compound & symmetry & system & theory & result & measured \\
\hline
SiP & P63/mmc & - & r2SCAN+rVV10 & volume per atom 21 Å3/atom & SiP (Cmc21): volume = 20.64 Å³/atom (293 K, diffraction) \\
Lu$_2$Se$_2$S & Fddd & - & r2SCAN+rVV10 & volume per atom 25 Å3/atom & - \\
Pd$_{15}$Cu$_4$Cd & P4/mmm & (115) surface & r2SCAN & workfunction 5.0 eV & - \\
Mn$_3$Pd$_5$Sn$_2$ & R$\bar{3}$m & (01$\bar{1}$2) surface & r2SCAN & workfunction 4.2 eV & - \\